Simulation summary

PBEsol run on distrontium silicate [I4/mmm, tetragonal] finished: direction-averaged n(0) = 1.962, optical birefringence (extraordinary minus ordinary) = -0.011; vs expt.: Sr2SiO4 (P21/c): refractive index 1.756 (at 589 nm, greatest principal value, immersion)
PBEsol run on SrCa3S4 [P4/mmm] finished: direction-averaged n(0) = 2.263, optical birefringence (extraordinary minus ordinary) = 0.002
r2SCAN+D3(BJ) run on CaSn₂Se₃ [Immm, orthorhombic], [001]–[010] shear strain: +2.25% (remark: doubtful) finished: direction-averaged n(0) = 3.974
r²SCAN run on Lu2BiAsO8 [C2], +2.4% biaxial strain in the (001) plane finished: direction-averaged n(0) = 2.143
PBEsol run on Mg₂PbS₃ [P3̄m1, trigonal] finished: direction-averaged n(0) = 2.812
PBEsol run on Na₆S₂Se [I4/mmm, tetragonal] finished: direction-averaged n(0) = 1.923, optical birefringence (extraordinary minus ordinary) = -0.001
PBEsol run on Cu₃TaS₃Se [R3m, rhombohedral] finished: direction-averaged n(0) = 2.599, optical birefringence (extraordinary minus ordinary) = 0.009
PBEsol run on In₂ScAlO₆ [R3̄, rhombohedral] finished: direction-averaged n(0) = 2.168, optical birefringence (extraordinary minus ordinary) = -0.183
PBEsol run on Al₃P₂As [P3m1, trigonal] finished: direction-averaged n(0) = 2.955, optical birefringence (extraordinary minus ordinary) = -0.003
PBEsol run on ScSi₂TaO₈ [I4̄m2, tetragonal] finished: direction-averaged n(0) = 2.092, optical birefringence (extraordinary minus ordinary) = 0.063
PBEsol run on SrZnSi₂N₄ [I4̄, tetragonal] finished: direction-averaged n(0) = 2.397, optical birefringence (extraordinary minus ordinary) = -0.108
PBEsol run on La₄Se₃O₄ [Amm2, orthorhombic], (010) biaxial strain, ε = -1.6% (remark: doubtful) finished: direction-averaged n(0) = 3.411
PBEsol run on AgAlSiSe₄ [I4̄, tetragonal] finished: direction-averaged n(0) = 2.754
PBEsol run on ordered Sc₀.₅In₀.₅N [P2/m, monoclinic] finished: direction-averaged n(0) = 3.067
PBEsol run on BeZnTe₂ [I4̄2d, tetragonal] finished: direction-averaged n(0) = 2.873, optical birefringence (extraordinary minus ordinary) = -0.033
PBEsol run on LiGeNO [R3m] finished: direction-averaged n(0) = 2.032, optical birefringence (extraordinary minus ordinary) = -0.269